Simulation summary

Formula, Space group, Case, observed, Theory, Remark, Result
Mg4Nb2O9, P-3c1, on the r2SCAN+rVV10 structure, -, DFT-r2SCAN, -, high-frequency dielectric constant 3.80
NiLuSi3, Cmmm, -, -, DFT-PBE, -, formation energy from the elements -0.65 eV per atom
calcite-type iron borate, -, -, -, revPBE+D3, D3 may have made this false; the highest polar mode's, νTO(Γ) 1159 cm⁻¹
SnGeS3, P21/c, lattice parameters and atomic positions from r2SCAN+rVV10, band gap 2.23 eV, G0W0@HSE06, -, calculated band gap 2.74 eV
Gd211 (BaGd2CuO5), Pnma, -, -, DFT-PBE, in its own antiferromagnetic order, net magnetic moment μ 0.00 μB per atom
scheelite-type SrMoO4, I41/a, on the r2SCAN structure, -, QSGW, -, calculated min. direct gap 7.34 eV
Tl-2212 (Tl-2212), -, -, -, "r2SCAN+U, corrected for spin-orbit coupling", -, calculated band gap 0.22 eV
cubic sodium chlorate, -, -, "electronic permittivity 2.26 (square of refractive index, labelled sodium D line)", PBE0, -, high-frequency dielectric constant 2.20